Computed values

Ta5Pd2 in I4/mmm, tetragonal, tin atom occupying a tantalum lattice site (next to 5 Pd and 9 Ta), 1 in every 25 substituted by r²SCAN → lattice constant a 3.302 Å, lattice constant c 22.02 Å, mean distance from the doped site to its 14 nearest neighbours 3.028 Å, change in volume per atom 0.366 %
ZrSiO4 in I41/amd, Sc substituting for Zr, 12.5% Sc by r²SCAN → lattice constant a 6.623 Å, lattice constant c 5.993 Å, mean distance from the doped site to its 8 nearest neighbours 2.230 Å, change in volume per atom 0.038 %
MnNiSn in F-43m, cubic, cobalt atom occupying a nickel lattice site, 1 in every 8 substituted by PBEsol → lattice constant a 5.779 Å, mean distance from the doped site to its 8 nearest neighbours 2.487 Å, change in volume per atom -0.240 %
Pb2Sn3HgTe6 in P-1, triclinic, gallium atom occupying a lead lattice site, 1 in every 6 substituted by r²SCAN → lattice constant a 4.473 Å, lattice constant b 8.908 Å, lattice constant c 10.14 Å, mean distance from the doped site to its 6 nearest neighbours 3.116 Å, change in volume per atom -1.537 %
ordered SrAu2Ga1.5Al0.5 in C222, orthorhombic by r²SCAN → lattice constant a 6.293 Å, lattice constant b 6.328 Å, lattice constant c 10.69 Å
Cu2Al3 in P-3m1, trigonal, rhodium atom occupying an aluminum lattice site (6-fold site), 1 in every 18 substituted by r²SCAN → lattice constant a 4.117 Å, lattice constant c 4.949 Å, mean distance from the doped site to its 6 nearest neighbours 2.643 Å, change in volume per atom -0.148 %
Pt2CuZn in R-3m, rhombohedral by r²SCAN → lattice constant a 2.790 Å, lattice constant c 25.02 Å, density 15.34 g/cm³, mean distance to the nearest neighbour 2.629 Å, shortest distance between two atoms 2.625 Å
D03 Fe3Ge, nickel atom occupying a germanium lattice site, 1 in every 8 substituted by r²SCAN → lattice constant a 5.756 Å, mean distance from the doped site to its 8 nearest neighbours 2.453 Å, change in volume per atom 0.169 %
Nb2VW in P4/mmm, Fe substituting for V, 1 in 8 by r²SCAN (remark: not the ground state; doubtful) → lattice constant a 4.512 Å, lattice constant c 3.189 Å, mean distance from the doped site to its 8 nearest neighbours 2.731 Å, change in volume per atom -0.620 %
Hf3Ir5B2 in P4/mbm, tetragonal, iron atom occupying an iridium lattice site (4-fold site), 1 in every 20 substituted by r²SCAN → lattice constant a 9.231 Å, lattice constant c 3.347 Å, mean distance from the doped site to its 4 nearest neighbours 2.199 Å, change in volume per atom -0.909 %
orthorhombic GeS in Pnma, Cu substituting for Ge, 1 in 16 by r²SCAN+rVV10 → lattice constant a 10.52 Å, lattice constant b 3.578 Å, lattice constant c 4.479 Å, mean distance from the doped site to its 3 nearest neighbours 2.202 Å, change in volume per atom -0.548 %
In3NAsSb in Cm, monoclinic by PBEsol → lattice constant a 7.055 Å, lattice constant b 4.097 Å, lattice constant c 10.54 Å, density 6.055 g/cm³, mean distance to the nearest neighbour 2.434 Å, mean distance from As to its 4 nearest neighbours 2.582 Å
ScTeSe in Cmcm, P substituting for Te, 8.33% P by r²SCAN → lattice constant a 4.050 Å, lattice constant b 14.64 Å, lattice constant c 5.401 Å, mean distance from the doped site to its 4 nearest neighbours 2.662 Å, change in volume per atom -1.514 %
Ta3Mo5 in Cmmm by r²SCAN → lattice constant a 6.393 Å, lattice constant b 9.041 Å, lattice constant c 4.530 Å
Ag3Cu in P4/nmm, tetragonal by r²SCAN → lattice constant a 2.871 Å, lattice constant c 15.36 Å, density 10.16 g/cm³, mean distance to the nearest neighbour 2.724 Å, shortest distance between two atoms 2.462 Å
FePd7 in Fmmm, orthorhombic, platinum atom occupying a palladium lattice site (next to 12 Pd), 1 in every 28 substituted by r²SCAN → lattice constant a 5.510 Å, lattice constant b 5.512 Å, lattice constant c 15.46 Å, mean distance from the doped site to its 12 nearest neighbours 2.778 Å, change in volume per atom 0.042 %
SrTl3 in Pm-3m by r²SCAN → lattice constant a 4.944 Å, density 9.630 g/cm³, mean distance to the nearest neighbour 3.496 Å, shortest distance between two atoms 3.496 Å
ordered Sn0.125Ge0.6875Si0.1875 in Pm, monoclinic, aluminum atom occupying a germanium lattice site (site 7 of 11), 1 in every 22 substituted by r²SCAN → lattice constant a 7.053 Å, lattice constant b 4.051 Å, lattice constant c 13.51 Å, mean distance from the doped site to its 4 nearest neighbours 2.488 Å, change in volume per atom 0.253 %
Ca2PtPd3Ga4 in C222, orthorhombic, zinc atom occupying a gallium lattice site (site 2 of 3), 1 in every 12 substituted by PBEsol → lattice constant a 5.759 Å, lattice constant b 5.750 Å, lattice constant c 11.00 Å, mean distance from the doped site to its 4 nearest neighbours 2.571 Å, change in volume per atom -0.181 %
HfIr3 in Pm-3m, cubic by r²SCAN → lattice constant a 3.942 Å, density 20.47 g/cm³, mean distance to the nearest neighbour 2.787 Å, mean distance from Hf to its 12 nearest neighbours 2.787 Å [lab value: a = 3.926 Å (diffraction)]
RhPt3Pd3 in R-3, rhombohedral by r²SCAN → lattice constant a 7.308 Å, lattice constant c 13.51 Å
RuAl6 in Cmcm, orthorhombic by r²SCAN → lattice constant a 7.451 Å, lattice constant b 6.504 Å, lattice constant c 8.949 Å [lab value: a = 7.485, b = 6.557, c = 8.971 Å (295 K, powder X-ray diffraction, on the paper's own axes)]
HfSnPt2Se8 in C2/m, monoclinic by r²SCAN+rVV10 → lattice constant a 23.79 Å, lattice constant b 3.745 Å, lattice constant c 6.566 Å
Ni2Sn3, (0001) film, about 11 Å thick by PBEsol → lattice constant a 6.372 Å, mean distance to the nearest neighbour 2.489 Å, height between the outermost atoms 10.20 Å
RuIr3 in P63/mmc, hexagonal by r²SCAN → lattice constant a 5.452 Å, lattice constant c 4.365 Å, density 20.03 g/cm³, mean distance to the nearest neighbour 2.688 Å, shortest distance between two atoms 2.688 Å
InSb in P3m1, Bi substituting for Sb, 1 in 18 by r²SCAN → lattice constant a 4.633 Å, lattice constant c 7.638 Å, mean distance from the doped site to its 4 nearest neighbours 2.900 Å, change in volume per atom 0.863 %
Sr2Pd3CuZn4 in P-4m2, Al substituting for Zn (site 1 of 3), 25% Al by r²SCAN → lattice constant a 4.374 Å, lattice constant c 10.24 Å, mean distance from the doped site to its 4 nearest neighbours 2.544 Å, change in volume per atom 0.734 %
LiLuSe2 in R-3m, rhombohedral by HSE06 → lattice constant a 3.986 Å, lattice constant c 19.37 Å, density 6.353 g/cm³, mean distance to the nearest neighbour 2.810 Å, mean distance from Se to its 6 nearest neighbours 2.811 Å
BaPtZn3 in I4mm, tetragonal by PBEsol → lattice constant a 4.399 Å, lattice constant c 10.66 Å, density 8.506 g/cm³, mean distance to the nearest neighbour 2.722 Å, shortest distance between two atoms 2.548 Å
InSbSe3, lead atom occupying an indium lattice site in a sheet, 1 in every 4 substituted by r²SCAN → lattice constant a 4.001 Å, lattice constant b 6.929 Å, height between the outermost atoms 6.997 Å, mean distance from the doped site to its 6 nearest neighbours 3.017 Å, change in area per atom 1.416 %
CaNi2SiAs in I4mm, tetragonal by r²SCAN → lattice constant a 3.994 Å, lattice constant c 9.765 Å
Cs2CaI4 in I4/mmm, tetragonal, bromine atom occupying an iodine lattice site (2-fold site), 1 in every 20 substituted by r²SCAN → lattice constant a 6.132 Å, lattice constant c 19.15 Å, mean distance from the doped site to its nearest neighbour 2.835 Å, change in volume per atom -0.702 %